* ScMg2Se3F in P-6m2: PBEsol (remark: without LO-TO splitting) highest phonon wavenumber at q = 0 (without LO–TO splitting) 346 cm-1
* alpha-quartz SiO2 in P3221, -3% biaxial strain in the (0001) plane: PBEsol (remark: without LO-TO splitting) highest phonon wavenumber at q = 0 (without LO–TO splitting) 1133 cm-1; vs experiment: unstrained SiO2 (P3221): highest zone-centre phonon = 1157 cm⁻¹ (1.5 K, infrared reflectivity fit)
* Pd₂Te₂SeS in Pm: PET-MAD-S 1.6 (machine-learned potential) shear modulus (VRH average) 23.84 GPa, polycrystalline Young's modulus (Hill) 62.05 GPa, Poisson's ratio (Voigt–Reuss–Hill average) 0.301, longitudinal wave velocity of the polycrystalline aggregate 3.388 km/s, S-wave velocity of the polycrystalline material 1.807 km/s, θD from elastic constants 214.7 K
* YAlBN3 in P3m1: LDA mean atomic volume 10.8 Å3/atom
* CoLi₂Si₂O₆ in C2/c: r²SCAN maximum spin magnetic moment on a single atom 2.670 Bohr magnetons
* hcp aluminum, starting from hexagonal close packing: PBE mean atomic volume 16.7 Å3/atom; vs experiment: Al (Fm-3m): volume = 16.41 Å³/atom (diffraction)
* Li3N in P6/mmm, +3% biaxial strain in the (10-10) plane, other dimensions held: PBE0 calculated lowest direct band-gap energy E_dir 2.679 eV
* SnGe₃ in P4̄m2: PBEsol+SOC calculated band gap Eg 0.00 eV